We ran PBEsol on copper substituting for beryllium (CuBe) in Fr2BeSe2 (Ibam) (1 in every 6 substituted) and found that its calculated widest gap near the Fermi level is 1.456 eV and its calculated gap between filled and empty levels is 0.142 eV.
When N substituting for O in BaIn2O4 (I41/amd) (1 in 16) is calculated with HSE06, the calculated widest gap near the Fermi level is 2.344 eV, the calculated gap between filled and empty levels is 2.344 eV, the net spin moment of the cell is 1 μB and the largest spin moment on one atom is 0.584 μB. In experiments on undoped BaIn2O4 (monoclinic, P21/c), the band gap is 2.8 eV (powder, diffuse reflectance).
When antimony substituting for sulfur (SbS) (next to 3 Mg and 3 Pb) in MgPb2S3 (P-3m1) (1 in every 12 substituted) is calculated with r2SCAN+rVV10, the calculated widest gap near the Fermi level is 0.616 eV and the calculated gap between filled and empty levels is 0.000 eV.
When a neutral aluminum-site vacancy (VAl) (site 2 of 3) in Al2S3 (R-3) (70-atom simulation cell) is calculated with HSE06, the calculated widest gap near the Fermi level is 3.026 eV and the calculated gap between filled and empty levels is 0.000 eV. Measurements on undoped Al2S3 (P61) find a band gap of 4.1 eV.
When arsenic substituting for bismuth (AsBi) in Bi2Se3O10 (C2/c) (1 in every 4 substituted) is calculated with HSE06, the calculated widest gap near the Fermi level is 5.153 eV and the calculated gap between filled and empty levels is 5.153 eV.
We ran r²SCAN on In6ReO12 (R-3) and found that its calculated widest gap near the Fermi level is 2.031 eV and its calculated gap between filled and empty levels is 0.205 eV.
We ran HSE06 on sulfur substituting for antimony (SSb) in Na4Ag2PSb (Amm2) (1 in every 4 substituted) and found that its calculated widest gap near the Fermi level is 1.071 eV and its calculated gap between filled and empty levels is 0.000 eV.
When lead substituting for silicon (PbSi) in LiScNiSi (F-43m) (1 in every 8 substituted) is calculated with HISS, the calculated widest gap near the Fermi level is 0.837 eV and the calculated gap between filled and empty levels is 0.837 eV.